DFT results

DFT (PBE) predicts that CrSi2-type tantalum digermanide (-1.5% biaxial strain in the (10-10) plane) has a mean density of states in a window of roughly ±0.2 eV centred on EF of 0.368 states/eV per atom, an energy relative to the unstrained structure of 9.111 meV/atom and an average in-plane stress (tensile positive) of -5.938 GPa.

DFT (PBE) gives TiTaNbN3 in P3m1, no. 156 a volume of 10.4 Å³ per atom.

SevenNet-0 (machine-learned potential) predicts that ZrHfO4 in Pnc2, no. 30 has a volume of 12.7 Å³ per atom.

DFT (r2SCAN) predicts that a 2D sheet of CuZn2I6 (remark: doubtful) has a net spin moment of 0.11 μB per atom.

DFT (PBE) predicts that NiCrO4 in Cmcm has a net spin moment of 0.33 μB per atom.

DFT (PBEsol) predicts that a sheet of TaWTe4 has a work function φ of 4.96 eV.

DFT (PBE) predicts that tetragonal SRO in I4/mcm, no. 140 (-2.4% biaxial strain in the (001) plane) has a length of lattice vector a of 5.428 angstrom, a c of 8.213 angstrom, a density of 6.497 g/cm^3, a mean nearest-neighbor separation of 2.098 angstrom, a minimum first-shell coordination distance d_min of O of 1.964 angstrom and a longest O–X distance (X = first-shell neighbor) of 2.053 angstrom. Measurements on unstrained SrRuO3 (orthorhombic, Pnma) find a density of 6.484 g/cm³.

DFT (LDA) gives Pb2HfTiO6 in P4/mmm, no. 123 a formation enthalpy of -2.77 eV/atom.

revPBE gives Nb7Ni6 μ phase a computed bandgap of 0.00 eV.

DFT (PBEsol) gives L10 PtMn (remark: doubtful: the run may have ended in a false, metastable or unconverged electronic or spin state) a mean density of states in a window of roughly ±0.4 eV centred on EF of 0.653 states/eV per atom and a largest atomic spin magnetic moment of 3.351 μB. Experimentally, it has an ordered moment of 4.3 μB (powder, for Mn, 295 K, neutron diffraction).

DFT (PBE) gives potassium triselenide in Cmc21, no. 36 a volume of 31.6 Å³ per atom. Experiment gives it a volume of 30.89 Å³/atom (diffraction).

DFT (PBEsol) gives Hf3Nb2Mo3N8 in Pm, no. 6 (+3% uniaxial strain along [100], other dimensions held) a mean nearest-neighbor separation of 2.213 angstrom, a minimum first-shell coordination distance d_min of Hf of 2.239 angstrom and a longest Hf–X distance (X = first-shell neighbor) of 2.316 angstrom.

HSE06@PBE predicts that Sn3Si3N8 in Pm (+2.4% biaxial strain in the (010) plane) has a computed lowest direct band-gap energy E_dir of 2.425 eV.

DFT (r2SCAN) predicts that VRu2O6 in C2/c, no. 15 has a largest atomic spin magnetic moment of 1.260 μB.

optB88-vdW predicts that GST124 in I-4m2, no. 119 (remark: doubtful: it includes the strain energy of another functional's geometry) has a formation enthalpy of 0.00 eV/atom. Experiment gives GeSb2Te4 (phase not stated) a formation enthalpy of -92 kJ/mol.

GFN1-xTB (tight binding) gives Ge3Si2C in P3m1, no. 156 (+2% biaxial strain in the (11-20) plane) a computed bandgap of 0.00 eV.

vdW-DF-C09 gives AgO4I in I-42m, no. 121 (-1% biaxial strain in the (001) plane) an energy relative to the unstrained structure of 0.882 meV/atom and an average in-plane stress (tensile positive) of -0.947 GPa.

DFT (PBE) predicts that AlNbO4 in P21 has a volume of 10.0 Å³ per atom.

r2SCAN+rVV10 gives AsS in P63/mmc (remark: doubtful: it includes the strain energy of another functional's geometry) a structural energy difference relative to the P21/c form of 515.0 meV/atom.

DFT (PBEsol) predicts that Zr2TiTaSi4 in Pmm2 has a computed bandgap of 0.00 eV.

Stillinger-Weber (force field) gives CdZn4S5 in R3m (+1% uniaxial strain along [0001]) an energy relative to the unstrained structure of 0.544 meV/atom and a uniaxial stress σ (positive in tension) of 0.831 GPa.

PET-OMAD-S (machine-learned potential) predicts that HfSc3 in P-6m2, no. 187 has an elastic stiffness constant C44 of 28.75 GPa, a polycrystalline Poisson's ratio ν (Hill average) of 0.278, a polycrystalline longitudinal sound velocity of 4.127 km s⁻¹, a polycrystalline shear wave velocity of 2.287 km s⁻¹ and a θD from elastic constants of 267.0 K.

LDA (VWN) gives Cd3SnTe4 in P4/mmm a computed bandgap of 0.00 eV.

DFT (LDA) gives ZrSi5N8 in I-4, no. 82 (+0.75% biaxial strain in the (001) plane) a length of lattice vector a of 6.698 angstrom, a c of 6.461 angstrom, a density of 3.938 g/cm^3, a mean nearest-neighbor separation of 1.749 angstrom, a minimum first-shell coordination distance d_min of Si of 1.698 angstrom and a longest Si–X distance (X = first-shell neighbor) of 1.806 angstrom.